Simulation summary

revPBE gives SnTiC2 (R-3m) ((0001) biaxial strain, ε = -1.2%) a volume of 11.9 Å³/atom.

DFT-LDA gives ZrSi2O6 (C222) (+2.4% biaxial strain in the (001) plane) a volume of 17.2 Å³/atom.

r²SCAN+rVV10 gives ordered SnSe0.5S0.5 (P4/mmm) a volume of 25.5 Å³/atom.

PBE+D3(BJ) gives HfSnO4 (P-3m1) (-1% biaxial strain in the (0001) plane) a volume of 13.6 Å³/atom.

When MgTe2 (Pa-3) is measured, the volume is 28.89 Å³/atom (diffraction). PBEsol+D3(BJ) predicts that pyrite-type MgTe2 (Pa-3) has a volume of 27.1 Å³/atom.

PET-OMAD-S+D3(BJ) (machine-learned potential) predicts that NaSH (R3m) has a volume of 15.5 Å³/atom.

PET-MAD-S 1.6+D3(BJ) (machine-learned potential) gives ScAlN2 (Cm) (-1% biaxial strain in the (010) plane) a volume of 12.0 Å³/atom.

PBE+D3(BJ) gives Cd3In (Immm) (uniaxial strain ∥ [100]: +1.6%) a volume of 23.4 Å³/atom.

GGA-PBE predicts that Hf2ZrTiO8 (I-42m) (-0.8% uniaxial strain along [100]) has a volume of 11.1 Å³/atom.

GGA-PBE gives Be2RuPt (P4/mmm) (at p = 6 GPa) a volume of 10.8 Å³/atom.

GGA-PBEsol predicts that InAu2Sb3 (P3m1) (at p = 1.5 GPa) has a volume of 29.4 Å³/atom.

SevenNet-l3i5 (machine-learned potential) gives Tl2Cd2CuO6 (I4/mmm) a volume of 14.1 Å³/atom.

r2SCAN meta-GGA predicts that ordered Mg0.5Cd0.5Te (P3m1) has a volume of 34.5 Å³/atom.

r²SCAN+D3(BJ) predicts that Zn5SSe2Te2 (R3m) has a volume of 23.9 Å³/atom.

Experimentally, SnSe (Fm-3m) has a volume of 27.27 Å³/atom (diffraction). revPBE gives SnSe (P63/mmc) a volume of 29.0 Å³/atom.

GFN1-xTB (tight binding) predicts that zinc-blende SiGe (F-43m) (at 3 GPa) has a volume of 22.3 Å³/atom.

GGA-PBEsol predicts that Mg3ZnSn2O8 (R-3m) has a volume of 11.4 Å³/atom.

Experiment gives TaC (Fm-3m) a volume of 11.04 Å³/atom (diffraction). GGA-PBEsol gives TaC (P63/mmc) a volume of 12.9 Å³/atom.

PBE+U gives K3NdV2O8 (P21/m) a volume of 16.7 Å³/atom.

Measurements on unstrained PtSb (P63/mmc) find a volume of 20.20 Å³/atom (diffraction). r2SCAN meta-GGA gives NiAs-type PtSb (P63/mmc) (+2% biaxial strain in the (0001) plane) a volume of 21.4 Å³/atom.

PET-OMAD-S (machine-learned potential) gives Hg2PbP2 (Cmcm) a volume of 23.3 Å³/atom.

Experiment gives ZnS (P63mc) a volume of 19.81 Å³/atom (diffraction). GGA-PBE predicts that wurtzite ZnS has a volume of 20.2 Å³/atom.

SevenNet-l3i5 (machine-learned potential) predicts that CaCdMnO4 (I4mm) has a volume of 12.0 Å³/atom.

In the lab, HAlO2 (Pmn21) at ambient pressure shows a volume of 7.05 Å³/atom (diffraction). PET-OMAD-S (machine-learned potential) gives HAlO2 (Pmn21) (at 10 GPa) (remark: doubtful) a volume of 6.7 Å³/atom.